Simulation summary

crystal; symmetry; experiment; theory; result
Na2GeTeO6; R3; -; HSE06; calculated E_gap 4.9 eV
Cs2Ce(PO4)2; P-3; -; r2SCAN; calculated E_gap 1.8 eV
sodium lithium aluminum sulfide NaLiAl2S4; Pc; -; r2SCAN; net spin moment 0.0 μB/atom
potassium sodium manganese oxide KNaMn2O4; P2_1/m; -; r²SCAN+rVV10; formation enthalpy -2.1 eV per atom
YBiThO6; P1; -; r2SCAN; net spin moment 0.0 μB/atom
scandium rhenium oxide ScRe2O6; P2_1/c; -; r2SCAN; "crystallographic density Dx 8.51 g/cm³; E_hull (compound itself excluded from the hull) 4 meV atom⁻¹; cohesive energy (E_coh) 6.30 eV per atom; D(EF) 0.33 per eV per atom"
Y3CHSe2; P6_3/mmc; -; r2SCAN; calculated E_gap 0.6 eV
copper iron palladium oxide Cu3FePdO8; Cm; -; r2SCAN; net spin moment 0.0 μB/atom
strontium zirconium nitride SrZrN2; R-3m; -; r2SCAN; "crystallographic density Dx 5.89 g/cm³; E_hull (compound itself excluded from the hull) -85 meV atom⁻¹; cohesive energy (E_coh) 5.83 eV per atom"
Ca2GeO4; Fd-3m; Ca2GeO4 (Pnma): volume = 14.46 Å³/atom (295 K, diffraction); r²SCAN+U; average volume per atom 13 Å^3/atom
9R-BaGeO3; -; -; r2SCAN; "elastic shear modulus 75 GPa; elastic modulus 189 GPa"
magnesium iron cobalt phosphide MgFe3Co3P4; P-6m2; -; r2SCAN; formation enthalpy -0.4 eV per atom
skutterudite IrAs3; -; -; PBE; calculated E_gap 0.0 eV
cesium rubidium chloride CsRb3Cl4; P4/mmm; -; evGW0 from r²SCAN; lowest direct quasiparticle bandgap at the evGW₀ level 8.73 eV
yttrium tungsten oxide Y2WO6; P4_2/mnm; Y2WO6 (P2/c): formation enthalpy = -2929 kJ/mol; PBE; formation enthalpy -3.0 eV per atom
MnCrO4; Imma; MnCrO4 (Cmcm): volume = 12.84 Å³/atom (298 K, diffraction); r²SCAN+U; average volume per atom 11 Å^3/atom